Computed values

compound & symmetry & case & theory & computed band gap [eV] & measured \\
\hline
ordered AlP₀.₂₅Sb₀.₇₅ & No. 121 & - & r²SCAN & 1.4 & - \\
WSeTe & No. 164 & atomically thin sheet, 1L & HSE06@PBE & 1.9 & - \\
(112̄0) ordered Ta₀.₅Nb₀.₅C surface & No. 187 & 6.0 Å thick & PBEsol & 0.0 & - \\
(010) SnZnHf₄ surface & No. 12 & 7.3 Å thick & PBE & 0.0 & - \\
(101) beta-Zn₂BaAs₂ surface & - & 3.9 Å thick & PBEsol & 0.6 & bulk Zn2BaAs2 (tetragonal ThCr2Si2-type (beta), I4/mmm): band gap 0.23 eV (ceramic, four-probe dc conductivity) \\
ordered ZnSe₀.₅Te₀.₅ & No. 3 & - & PBEsol & 0.4 & ZnSe0.5Te0.5 (alloy, F-43m): band gap 2.12 eV \\
LiAuSn2 & P-3m1 & (10-10) surface, 7.5 Å film & rev-vdW-DF2 & 0.0 & - \\
(001) NbTa₂Si₆ surface & No. 21 & 13.2 Å thick & r2SCAN+rVV10 & 0.0 & - \\